DFT results

At the DFT (PBEsol) level, TaNbLi2Se6 (#148) shows a calculated bandgap energy of 0.00 eV.
At the DFT (PBEsol) level, vacancy-ordered double perovskite Rb2SeBr6 (Fm-3m) shows a calculated bandgap energy of 1.56 eV.
At the GW (G0W0 from PBE) level, GaCu2ScO4 (#164) (lattice fixed to that of ScCu2InO4) shows a calculated bandgap energy of 1.56 eV.
According to r²SCANh, TiSiO4 (#65) has a calculated bandgap energy of 2.33 eV.
According to LAK, melilite-type MgSr2Ge2O7 has a calculated bandgap energy of 4.39 eV.
At the HSE06@PBE level, a nanosheet of GeSb2Te4 (uniaxial strain of +2% parallel to the shortest primitive vector) shows a calculated bandgap energy of 1.04 eV.
At the HSE06@PBE level, Cd2ZnSe3 (P3m1) shows a calculated bandgap energy of 1.52 eV. Measurements on Cd2ZnSe3 (alloy, P63mc) find a band gap of 1.99 eV (295 K, photoluminescence).
At the BLYP level, Ti3NbSi2Ge2 (#47) shows a calculated bandgap energy of 0.00 eV.